First-principles data

formula, space group, system, experiment, method, remark, average volume per atom [Å3/atom]
Co-Ni compound CoNi3, R-3m, -, -, PBEsol, -, 10.4
Cu2ZnSiS2Te2, C2, "biaxial ε∥ = -0.75%, (001) plane", -, r²SCAN+D4+SOC, -, 21.4
CoAgTe4 (cobalt silver telluride), P2/m, under 0.5 GPa, -, SevenNet-l3i5 (machine-learned potential), -, 25.3
3R-MoSSe, R3m, -0.75% biaxial strain in the (0001) plane, -, GFN1-xTB (tight binding), doubtful: it relaxed to a cell whose proportions differ from the given one's by over 8%, 18.6
BaSr2SnO, P4/mmm, -, -, HSE06, -, 29.2
defect stannite zinc gallium sulfide, -, -, -, r2SCAN, -, 20.8
Al4NAs3, Amm2, "biaxial ε∥ = +3%, (010) plane", -, PBEsol, -, 19.9
Zn8S5Te3, P3m1, -, -, PET-MAD-S 1.6 (machine-learned potential), -, 22.8
SbNO, Cc, -, -, r2SCAN, -, 20.1
Mg-Zn-Zr-Rh compound MgZn3Zr4Rh4, I4mm, -, -, r²SCAN+rVV10, -, 16.5
Mg2Hg4Se5S, Cm, "biaxial ε∥ = -0.75%, (100) plane", -, r²SCAN+D4, -, 27.3
Na2LaBiTeS3, Pm, -0.5% uniaxial strain along [001], -, LDA, -, 25.4
Zr2NiSb, Amm2, -, -, MACE-MPA-0 (machine-learned potential), -, 19.8
InAl2P2Sb, Imm2, -, -, r2SCAN, -, 24.7
Ta-Pd compound TaPd2, Cmcm, -, TaPd2 (Immm): volume = 15.36 Å³/atom (diffraction), LDA, -, 15.2
AuCuGa2Se4, I-4, -, -, r2SCAN, -, 23.1
La-Nb-Ir compound LaNb2Ir2, Fmmm, -, -, OFR2, -, 20.9
Hf3Te2, I4/mmm, -, -, HSE06+D3(BJ), -, 22.9
Ir-Rh-Zn-Ga compound IrRhZnGa, F-43m, -, -, r²SCAN-L, -, 13.8
W-Nb compound WNb4, C2/m, -, -, vdW-DF2, -, 18.7
scheelite-type zirconium(IV) silicate, -, "biaxial ε∥ = +2.4%, (001) plane", unstrained ZrSiO4 (I41/a): volume = 10.09 Å³/atom (diffraction), LDA, -, 9.8
Pb3GeSi10, R3m, -, -, r2SCAN, -, 24.1
Pb4SSe2Te, P2/m, "biaxial ε∥ = +0.8%, (001) plane", -, PET-OMat-S (machine-learned potential), -, 30.8
Hf2TiSnC4, P3m1, -, -, SCAN+rVV10, -, 14.9